crystal; symmetry; case; lab value; theory; V/N [Å^3/atom]
GeSiO4; No. 14; +1% uniaxial strain along [010]; -; rigid-ion Morse (force field); 9
Sn3Pb3Si2; No. 156; +1% uniaxial strain along [1-100]; -; MACE-MPA-0 (machine-learned potential); 34
Ni8In3Bi; P-6m2; at 3 GPa; -; SevenNet-0 (machine-learned potential); 14
TiSi5N8; No. 82; -; -; GFN1-xTB (tight binding); 10
CdZnSn2O6; No. 146; -; -; DFT (PBE); 13
BaSrZrSnO6; F-43m; +2% biaxial strain in the (001) plane; -; rigid-ion Morse (force field); 15
ZrAs2; No. 62; -; volume = 18.87 Å³/atom (diffraction); DFT (r2SCAN); 19
In2AlGaO6; No. 146; -; -; DFT (PBEsol); 11
MoWSe4; No. 164; -; -; rev-vdW-DF2; 21
Rb4PCl; No. 187; at 1 GPa; -; DFT (PBEsol); 33
Al2PAs; No. 160; -; -; DFT (PBEsol); 22
B1 NaF; -; -; volume = 12.44 Å³/atom (303 K, diffraction); DFT (PBE); 13
Mg4FeAlO7; No. 194; -; -; PBE+U; 11
H2PbFe2As2O10; No. 12; -; volume = 11.50 Å³/atom (diffraction); DFT (PBE); 12
Ge3SiO8; No. 12; +1.5% uniaxial strain along [100]; -; PET-OMat-S+D3(BJ) (machine-learned potential); 9
Pb3SSeTe; No. 107; -; -; RPBE; 33
Ba2ZrSnO6; Fm-3m; -; -; DFT (r2SCAN); 14
Hf3Nb3Al2C4; No. 156; at 2 GPa; -; DFT (PBEsol); 14
MgLa2O4; I4/mmm; +1.6% biaxial strain in the (001) plane; -; PET-OMat-S+D3(BJ) (machine-learned potential); 14
SnSi7C4Ge4; No. 156; +1.6% biaxial strain in the (0001) plane; -; PET-OMat-S (machine-learned potential); 17
Nb2W5; No. 12; -1% uniaxial strain along [100]; -; DFT (PBEsol); 16
rock-salt TaC; No. 225; -; volume = 11.04 Å³/atom (diffraction); DFT (PBEsol); 11
Sc3AlN4; No. 123; -; -; DFT (PBE); 11
Cs2BaZrS4; No. 164; -; -; CHGNet 0.3.0 (machine-learned potential); 31